First-principles data

We ran PBE+D3(BJ) on a (010) slab of La2 O1 S2 (space group Pnma, No. 62) (8.1 Å film) and found that its calculated band gap Eg is 2.2 eV. We ran GGA-PBEsol on LaCuGe (space group P63/mmc) and found that its formation enthalpy is -0.7 eV atom⁻¹. When the (10-10) surface of TaGeC2 (space group P63mc) (5.6 Å film) is calculated with DFT-LDA, the mean nearest-neighbor separation is 1.962 Å, the film thickness t from the outermost nuclear positions is 3.547 Å and the shortest interatomic distance is 1.909 Å. Experimentally, MoSe2 (R3m) has an optical gap of 1.54 eV (nanostructure, 1 layer, photoluminescence). We ran PW91 on 3R-molybdenum(IV) selenide and found that its calculated band gap Eg is 0.7 eV.